First-principles data

Formula & Space group & System & Method & Remark & Result & experiment \\
\hline
Cd5ZnSe4Te2 & Cm & neutral Se vacancy (site 1 of 4), 36-atom cell, from the pure elements & DFT-LDA & doubtful: it includes the strain energy of another functional's geometry & defect formation energy 3.3 eV & - \\
Hf3ZrFe4 & P4/mmm & (110) surface, 6.6 Å film & GGA-PBEsol & - & spin polarisation near the Fermi level -47.80 %; largest spin moment on one atom 1.149 μB & - \\
hexagonal InCuSc & No. 194 & - & r2SCAN+SOC & doubtful: it includes the strain energy of another functional's geometry & energy of formation -0.4 eV per atom & - \\
monoclinic Ga$_{4}$Zn$_{2}$Ag$_{5}$ & No. 12 & - & HSE & doubtful: it includes the strain energy of another functional's geometry & energy of formation 0.0 eV per atom & - \\
orthorhombic Al$_{4}$Ni$_{3}$CuRh$_{4}$ & No. 38 & - & N12 & doubtful: it relaxed to a cell whose proportions differ from the given one's by over 8% & calculated band gap 0.0 eV & - \\
orthorhombic Pd$_{13}$Mo$_{3}$ & No. 38 & substitutional Ni impurity at the Pd site (site 1 of 7), 1 out of 26 & r²SCAN & - & substitution energy 0.4 eV & - \\
monoclinic TiScLa$_{2}$O$_{6}$ & No. 14 & - & HSE & - & energy of formation -3.5 eV per atom & - \\
Rb2HOCl & P21/m & - & SevenNet-l3i5 (machine-learned potential) & - & energy of formation -1.6 eV per atom & - \\
SrI2 & R-3m & - & rVV10 & - & volume 45 Å³ per atom & SrI2 (Pbca): volume = 41.45 Å³/atom (diffraction) \\
pyrite-type SiN$_{2}$ & - & (110)-oriented surface, 6.3 Å thick film & BEEF-vdW & - & electron affinity 5.2 eV & - \\
monoclinic Al$_{8}$Mo$_{3}$ & No. 12 & (100)-oriented surface, 9.0 Å thick film & r2SCAN+SOC & - & work function 4.1 eV & - \\
monoclinic ordered GaP$_{0.6}$As$_{0.4}$ & No. 5 & (100)-oriented surface, 4.4 Å thick film & HSE06@PBE & - & ionization potential 5.0 eV & - \\
orthorhombic BiRh$_{6}$Mg$_{5}$ & No. 65 & (010)-oriented surface, 13.2 Å thick film & PET-OMAD-S (machine-learned potential) & - & surface energy 1.7 J/m² & - \\
Rb2Hg3Sn2S8 & P-1 & - & GGA-PBEsol & - & mean electron mass 0.29 electron masses & - \\
orthorhombic RuV$_{4}$Nb & No. 38 & - & r²SCAN & - & energy of formation -0.2 eV per atom & - \\
tetragonal Cu$_{8}$Se & No. 139 & (100)-oriented surface, 15.6 Å thick film & optPBE-vdW & doubtful: it includes the strain energy of another functional's geometry & surface energy 0.9 J/m² & - \\
cubic FeMnSi$_{2}$ & No. 225 & substitutional Re impurity at the Mn site, 1 out of 8 & r2SCAN-L & doubtful: it includes the strain energy of another functional's geometry & substitution energy 0.9 eV & - \\
rhombohedral CsHSe & No. 160 & neutral interstitial H, 36-atom simulation cell & SCAN+rVV10 & - & net spin moment of the cell 1 μB; largest spin moment on one atom 0.511 μB & - \\
orthorhombic NiPtCo$_{4}$ & No. 25 & (110)-oriented surface, 8.2 Å thick film & GGA-PBEsol & - & net moment 1.3 μB per atom & - \\
Rh3Sn & Pm-3m & (111) surface, 9.0 Å film & PET-OMAD-S (machine-learned potential) & - & surface energy 1.6 J/m² & - \\
BiSbSeTe$_{2}$ & - & substitutional Sn impurity at the Sb site in a sheet, 1 out of 7 & HSE & doubtful & electron affinity 4.8 eV & - \\
monoclinic Cu$_{2}$AgCa$_{2}$ & No. 15 & (010)-oriented surface, 11.1 Å thick film & r²SCAN & - & surface energy 0.8 J/m² & - \\
MnPd4 & I4/m & - & PET-OMat-S (machine-learned potential) & not the ground state & volume 15 Å³ per atom & - \\
rhombohedral V$_{3}$ZrC$_{4}$ & No. 166 & - & DFT-LDA & - & density of states within about 0.2 eV of the Fermi level 0.494 states/eV per atom & - \\
MgScZn3 & Cmcm & - & GGA-PBEsol & - & volume 17 Å³ per atom & - \\
trigonal BiIn$_{5}$Ag$_{2}$Ni$_{2}$ & No. 156 & (11$\bar{2}$0)-oriented surface, 6.8 Å thick film & HSE & - & calculated band gap 0.0 eV & - \\
monoclinic ScSbSe$_{2}$S & No. 6 & - & DFT-LDA & - & volume 24 Å³ per atom & - \\
monoclinic ZrNa$_{2}$Se$_{3}$ & No. 12 & (010)-oriented surface, 6.0 Å thick film & HSE & - & calculated band gap 1.6 eV & - \\
cubic Fe$_{4}$NbTi & No. 216 & neutral Fe on the Nb site, 24-atom simulation cell, with respect to the elemental phases & r²SCAN & doubtful & defect formation energy 0.0 eV & - \\
trigonal MoNa$_{3}$Cl$_{6}$ & No. 163 & substitutional Nb impurity at the Mo site, 1 out of 4 & GGA-PBEsol & - & net spin moment of the cell 11 μB; largest spin moment on one atom 2.152 μB & - \\
monoclinic CsSiTe$_{3}$ & No. 9 & substitutional Bi impurity at the Te site (site 2 of 6), 1 out of 24 & r²SCAN & - & substitution energy 0.7 eV & - \\
TaRh2 & C2/m & - & DFT-LDA & - & density of states within about 0.4 eV of the Fermi level 1.086 states/eV per atom & - \\